Within r2SCAN+D3(BJ), KRbCs2F4 (P2/m) is found to have a volume per atom of 23.3 Å3/atom.
Within r2SCAN+rVV10, I2Br (C2) is found to have a theoretical band gap of 1.37 eV.
Within revTPSS, Pt2RhSc (P4/mmm) (ε_[100] = +2%, uniaxial) is found to have a mean density of states in a window of roughly ±0.2 eV centred on EF of 0.811 states/eV per atom, a mean Fermi speed of 4.312 10⁵ m/s, a total energy per atom referenced to zero strain of 3.923 meV/atom and a uniaxial tensile stress (negative in compression) of 4.415 GPa.
Within HSE, Mg4TaNbN6 (Cm) is found to have a theoretical min. direct gap of 4.022 eV.
Within HSE12s, AlMg4 (Immm) is found to have a theoretical band gap of 0.00 eV.
A15 AuTa3 (ε_[001] = -0.5%, uniaxial) was studied in SCAN+rVV10, where its mean density of states in a window of roughly ±0.2 eV centred on EF equals 1.363 states/eV per atom, its total energy per atom referenced to zero strain equals 0.552 meV/atom and its uniaxial tensile stress (negative in compression) equals -1.956 GPa.
Within LDA, ordered Sn0.3Si0.7 (I-4m2) (under biaxial strain of -1% in the (001) plane) is found to have a mean density of states in a window of roughly ±0.2 eV centred on EF of 0.157 states/eV per atom, a total energy per atom referenced to zero strain of 1.913 meV/atom and an average in-plane stress (σxx + σyy)/2 (tensile > 0) of -1.197 GPa.
Within PBEsol+SOC, HfTi2S3Se3 (P3m1) is found to have a mean density of states in a window of roughly ±0.2 eV centred on EF of 0.224 states/eV per atom.
Within rVV10, SnHf2Se5Te (Cm) is found to have a bulk modulus of 30 GPa.
Ga3AlRh4Y2 (Amm2) was studied in r²SCAN, where its density equals 7.763 g/cm3, its mean NN distance equals 2.575 angstrom, its cell length a equals 5.968 angstrom, its lattice parameter b equals 5.974 angstrom, its unit-cell parameter c equals 9.906 angstrom and its avg. distance from Ga to its 5 NNs equals 2.461 angstrom.
cubic ZrBaO3 (Pm-3m) (ε_[001] = -1%, uniaxial) was studied in rigid-ion Morse (force field), where its total energy per atom referenced to zero strain equals 1.663 meV/atom and its uniaxial tensile stress (negative in compression) equals -3.672 GPa.
Within r²SCAN, HfMgGeO5 (Cmc21) is found to have an average electron effective mass of 0.51 m_e.
Within PET-OMat-S (machine-learned potential), PdCaF6 (Fm-3m) (under biaxial strain of +1% in the (111) plane) is found to have a total energy per atom referenced to zero strain of 0.502 meV/atom and an average in-plane stress (σxx + σyy)/2 (tensile > 0) of 0.435 GPa.
Within r²SCAN, In4P3As (Amm2) is found to have a volume per atom of 26.4 Å3/atom.
TiMoRu3Ni3 (P4mm) was studied in PET-OMat-S (machine-learned potential), where its bulk modulus equals 226 GPa.
Ga2PdAgTi2 (P-6m2) was studied in TM, where its ΔEf equals -0.44 eV per atom.
Within r2SCAN+D3(BJ)-ATM, TiS2Br2 (C2/m) is found to have a ΔEf of -1.27 eV per atom.
Rb2Mg2AsSb (P4mm) was studied in N12, where its bulk modulus equals 20 GPa.
In experiments on AlAs (zincblende, F-43m) at ambient pressure, the band gap is 2.15 eV (300 K, indirect, excitonic gap, photoluminescence). WZ AlAs (P = 3 GPa) was studied in GAM, where its theoretical band gap equals 1.88 eV.
ordered Mg0.75Zn0.25O (R-3m) (ε_[1-100] = -0.8%, uniaxial) was studied in GGA-PBEsol, where its wavenumber of the lowest-lying optical phonon at the Brillouin zone centre (negative if imaginary) equals 123.4 1/cm, its lattice thermal conductivity (κxx + κyy + κzz)/3 at 300 K equals 11.67 W/(m K), its phonon thermal conductivity perpendicular to the c-axis at 300 K equals 14.63 W/(m K), its lattice contribution to the c-axis thermal conductivity at 300 K equals 5.740 W/(m K) and its orientation-averaged phonon thermal conductivity at 300 K for isotopically pure material equals 12.18 W/(m K).
KBeN (Cmce) was studied in PET-OMat-S (machine-learned potential) (remark: doubtful: it relaxed to a cell whose proportions differ from the given one's by over 8%), where its bulk modulus equals 39 GPa.
SnPtLuLi (F-43m) was studied in HISS+SOC, where its volume per atom equals 17.9 Å3/atom.
Within WC, Cd2MgAs2 (P-3m1) is found to have an arithmetic mean of the Voigt and Reuss shear moduli of 22.44 GPa, a Hill Young's modulus EH of 60.06 GPa, an elastic stiffness constant C11 of 98.25 GPa, an elastic stiffness constant C12 of 57.97 GPa, an elastic stiffness constant C13 of 36.71 GPa and an elastic stiffness constant C33 of 100.5 GPa.
SrCaO4 (C2) (+3% biaxial strain in the (001) plane) was studied in GGA-PBEsol, where its total energy per atom referenced to zero strain equals 9.809 meV/atom and its average in-plane stress (σxx + σyy)/2 (tensile > 0) equals 3.919 GPa.
ZnPd2Sc3 (P4/mmm) was studied in GGA-PBEsol, where its mean density of states in a window of roughly ±0.2 eV centred on EF equals 0.645 states/eV per atom.
Sn7Ge6Pb2Si (Pm) was studied in GGA-PBEsol, where its volume per atom equals 29.8 Å3/atom.
Within GGA-PBEsol, InGaZnSc (Pmmm) is found to have an isotropic Poisson ratio (VRH) of 0.232, a longitudinal sound velocity vl (polycrystalline) of 4.746 km/s, a speed of sound (shear waves, polycrystal) of 2.805 km/s and a Debye characteristic temperature from elastic data of 353.2 K.
In experiments on La4Se3O4 (Amm2), a = 8.59, b = 4.101, c = 13.232 Å (diffraction, on the paper's own axes) and the density is 6.19 g/cm³ (single crystal, directly measured density). Within HSE, La4Se3O4 (Amm2) is found to have a cell length a of 8.540 angstrom, a lattice parameter b of 4.093 angstrom, a unit-cell parameter c of 13.25 angstrom, a density of 6.143 g/cm3 and a mean NN distance of 2.462 angstrom.
KInTe2 (I4/mcm) was studied in M05-2X, where its theoretical band gap equals 4.13 eV.
C54 TiSi2 (Fddd) (ε_[100] = -1.2%, uniaxial) was studied in PBEsol+DMFT, where its largest screened d-shell local moment in the paramagnetic phase equals 0.077 Bohr magnetons, its maximum instantaneous local moment of a d shell equals 1.639 Bohr magnetons and its quasiparticle mass enhancement equals 1.096.
Cu5Sn (C2) was studied in r²SCAN (remark: without LO-TO splitting), where its highest phonon wavenumber at q = 0 (without LO–TO splitting) equals 234 1/cm.
GaMoB4 (P6/mmm) was studied in GGA-PBEsol, where its theoretical band gap equals 0.00 eV.